Formula	Symmetry	System	Method	Remark	Result	experiment
Heusler LuCu2In (110) surface	Fm-3m	4.6 Å film	DFT (PBEsol)	-	density of states within about 0.2 eV of the Fermi level 0.499 states/eV per atom	-
BaSrTiNbO6	F-43m	-	DFT (PBE)	-	density of states within about 0.4 eV of the Fermi level 0.221 states/eV per atom; energy of mixing from Sr2TiNbO6 and Ba2TiNbO6 in the I4/m structure 6.642 meV/atom	-
wurtzite indium antimonide (11-20) surface	P6_3mc	7.0 Å film	PET-OMat-S (machine-learned potential)	-	surface energy 0.33 J/m2	-
tetragonal molybdenum disilicide (001) surface	-	7.8 Å film	DFT (PBE)	-	work function 4.44 eV	MoSi2 (I4/mmm): work function 4.73 eV
rocksalt hafnium carbide	Fm-3m	-	r2SCAN meta-GGA	-	calculated band gap 0.00 eV	-
TaSnS4	P-3m1	neutral Sn-on-S antisite (next to 3 Ta), 24-atom cell	DFT-LDA	-	density of states within about 0.4 eV of the Fermi level 0.344 states/eV per atom	-
CoAg (11-20) surface	P-6m2	5.4 Å film	DFT-LDA	-	density of states within about 0.2 eV of the Fermi level 1.392 states/eV per atom; spin polarisation near the Fermi level -73.28 %; largest spin moment on one atom 1.823 μB	-
ordered W0.5Mo0.5S1.5Se0.5	P3m1	substitutional Fe impurity at the Mo site (Fe_Mo), 1 in 4	DFT-LDA	-	net spin moment of the cell 2 μB; largest spin moment on one atom 1.607 μB	-
Pb2CGe	R3m	-	PET-MAD-S 1.6 (machine-learned potential)	-	volume 25.3 Å³/atom	-
body-centered tetragonal zinc oxide (100) surface	-	5.6 Å film	PET-OMat-S+D3(BJ) (machine-learned potential)	-	surface energy 0.78 J/m2	-
zincblende magnesium telluride	-	neutral Cu interstitial (Cu_i), 32-atom cell	DFT-LDA	doubtful: the moment doesn't fit the electron count, so bands are partly filled on this k-mesh	calculated widest gap near the Fermi level 2.065 eV; calculated gap between filled and empty levels 0.000 eV	undoped MgTe (F-43m): band gap 3.6 eV
cobalt distannide	-	(101) slab, about 8 Å thick	DFT (PBEsol)	-	work function 4.37 eV	-
ordered Si0.25Ge0.75C	P-43m	-	MACE-MPA-0+D3(BJ) (machine-learned potential)	-	bulk modulus 177 GPa	-
PbMgSeTe	R3m	-	DFT (PBE)	-	lattice constant a 4.271 Å; lattice constant c 21.38 Å; density 6.459 g/cm³; mean distance to the nearest neighbour 2.952 Å; shortest distance between two atoms 2.797 Å	-
FeNi (11-20) surface	R-3m	5.0 Å film	DFT-LDA	-	work function 4.21 eV	-
arsenic triselenide	P2_1/c	2D slab, 1 layer	PET-OMat-S+D3(BJ) (machine-learned potential)	-	cleavage energy 0.41 J/m2	-
MoSi3C4	Cm	neutral C-on-Si antisite (site 5 of 6), 32-atom cell	DFT-LDA	-	density of states within about 0.4 eV of the Fermi level 0.235 states/eV per atom	-
CoTe2	Pa-3	(110) surface, 6.7 Å film	r2SCAN meta-GGA	-	density of states within about 0.2 eV of the Fermi level 0.731 states/eV per atom	-
Y4C4I3Br	-	sheet	DFT (PBE)	doubtful	work function 4.39 eV	-
TiMoSe4	P-6m2	neutral vacant Ti site (Va_Ti), 24-atom cell	GFN1-xTB (tight binding)	doubtful: it relaxed to a cell whose proportions differ from the given one's by over 8%	density of states within about 0.4 eV of the Fermi level 0.486 states/eV per atom	-
MoPt	-	(100) slab, about 11 Å thick ({0001} on the underlying hexagonal axes), with Re for the outermost Mo	BLYP	-	work function 4.73 eV	-
LaNiBN	P4/nmm	-	DFT (PBEsol)	-	lattice constant a 3.705 Å; lattice constant c 7.369 Å; density 7.303 g/cm³; mean distance to the nearest neighbour 1.880 Å; shortest distance between two atoms 1.448 Å	a = 3.727 Å (tetragonal)
InGaAlAs3	P3m1	neutral vacant As site (Va_As) (next to 1 Al and 3 Ga), 24-atom cell, from the pure elements	DFT (PBEsol)	doubtful	formation energy 2.93 eV	-
NbWS4	Cm	2D slab, 1 layer	PBE+D3(BJ)	-	mean distance to the nearest neighbour 2.423 Å; height between the outermost atoms 3.159 Å; lattice constant a 3.241 Å; lattice constant b 5.625 Å	-
ordered In0.5Ga0.5S0.5Se0.5	R3m	substitutional N impurity at the S site (N_S) (next to 3 In), 1 in 8	SevenNet-l3i5 (machine-learned potential)	doubtful: it includes the strain energy of another functional's geometry	substitution energy 2.57 eV	-
In3P2Sb (11-20) surface	P3m1	4.3 Å film	revPBE	doubtful: it includes the strain energy of another functional's geometry	surface energy 0.29 J/m2	-
CrNi3 (100) surface	I4/mmm	3.5 Å film	DFT (PBEsol)	not the ground state	mean distance to the nearest neighbour 2.374 Å; distance between the film's outermost nuclei 1.708 Å; shortest distance between two atoms 2.366 Å	-
1T-titanium diselenide	-	2D slab, 3 layers	DFT-LDA	-	density of states within about 0.2 eV of the Fermi level 0.300 states/eV per atom	-
Mo2ReS5Se	Cm	sheet, 2 layers	optB88-vdW	-	density of states within about 0.2 eV of the Fermi level 0.463 states/eV per atom	-
ordered Mg0.4Zn0.6S (11-20) surface	R3m	7.7 Å film	DFT (PBEsol)	-	electron affinity 3.40 eV	-
ordered Ba0.25Sr0.75FCl	I4mm	-	PBE+D3(BJ)	doubtful: it includes the strain energy of another functional's geometry	formation energy -3.39 eV/atom	-
LaYTe6	Amm2	-	PBE+D3(BJ)	-	density of states within about 0.2 eV of the Fermi level 0.252 states/eV per atom	-